| Crystal | Symmetry | expt. | Theory | Least direct gap by G0W0 from HSE06 [eV] | Excess of the least direct gap over the band gap by G0W0 from HSE06 [eV] |
|---|---|---|---|---|---|
| InBr | Cmcm | smallest direct gap = 2.33 eV (2 K, polarised reflection) | G₀W₀@HSE06 | 2.32 | 0.43 |